How well do first-principles methods describe YTe3 (Cmcm)?

Debye temperature
- calculated, PBE+D3: 206 K
- calculated, PBE: 98.1 K
- calculated, revTPSS: 192 K
- calculated, r²SCANh: 190 K
- calculated, revPBE+D3: 222 K
- calculated, HSEsol: 206 K
- calculated, LAK: 149 K
- calculated, SCAN: 174 K
- calculated, r²SCAN: 169 K
- calculated, rev-vdW-DF2: 195 K
- calculated, LDA: 198 K
- calculated, MS2: 179 K
- calculated, HSE06+D3: 237 K
- calculated, PBEsol: 186 K
- expt.: 184 K (in the charge-density-wave state, from the low-temperature heat capacity, on a single crystal)
- expt.: 183.8 K (single crystal, calorimetric, relaxation calorimetry)